According to DFT (r2SCAN), BiCsH (C2/m, monoclinic) has a VRH shear modulus G of 4.64 GPa, an E_Hill of 11.80 GPa, a VRH Poisson's ratio of 0.272, a polycrystalline P-wave velocity of 1.709 km s⁻¹ and a transverse elastic wave velocity in the polycrystal of 0.957 km s⁻¹.
At the DFT (r2SCAN) level, Ta2Pt3 (P3m1) (at 12 GPa) shows a density of states within about 0.2 eV of the Fermi energy of 0.732 states/eV per atom.
At the PET-OMat-S (machine-learned potential) level, TiCo2PtSi5 (P3m1) shows an elastic stiffness constant C44 of 63.60 GPa, a VRH Poisson's ratio of 0.348, a polycrystalline P-wave velocity of 6.052 km s⁻¹, a transverse elastic wave velocity in the polycrystal of 2.922 km s⁻¹ and a Debye temperature Θ_D from the average sound velocity of 402.2 K.
According to DFT (r2SCAN), Mo₁₅Ta (Pm-3m, cubic) (biaxially strained by +1.5% in the (001) plane) has a mean atomic volume of 16 Å³ per atom.
According to HSE06+D3(BJ), C10H2F4O2S (P-1) (at 2 GPa) has a mean atomic volume of 11 Å³ per atom. As measured, C10H2F4O2S (P-1) at ambient pressure has a volume of 11.88 Å³/atom (120 K, diffraction).
At the PET-OMat-S (machine-learned potential) level, BrINa₂ (P4/mmm, tetragonal) shows an elastic stiffness constant C44 of 7.45 GPa, a VRH Poisson's ratio of 0.241, a polycrystalline P-wave velocity of 2.829 km s⁻¹, a transverse elastic wave velocity in the polycrystal of 1.652 km s⁻¹ and a Debye temperature Θ_D from the average sound velocity of 172.8 K.
At the DFT (r2SCAN) level, FeMn₂O₆Ti (R3, rhombohedral) shows a formation energy from the elements of -2.3 eV atom⁻¹.
According to DD-r2SCANH, Mo₄S₃Te₅ (Cm, monoclinic) has a computed band gap of 1.0 eV.
At the rVV10 level, C4H5Cl3O3 (P-1) (at 6 GPa) shows a m_e* of 2.01 m_0.
According to DFT-PBEsol, Ir₃Mn (Cmcm, orthorhombic) has a formation energy from the elements of -0.1 eV atom⁻¹.
According to MACE-MPA-0 (machine-learned potential), O₂Si (I4₁/amd, tetragonal) (uniaxial [100] strain of -1%) has a mean atomic volume of 20 Å³ per atom. In the lab, unstrained O2Si (P3221) shows a volume of 12.54 Å³/atom (diffraction).
At the DFT-PBEsol level, Al₄Hf₂Y (I4/mmm, tetragonal) shows a mean atomic volume of 20 Å³ per atom.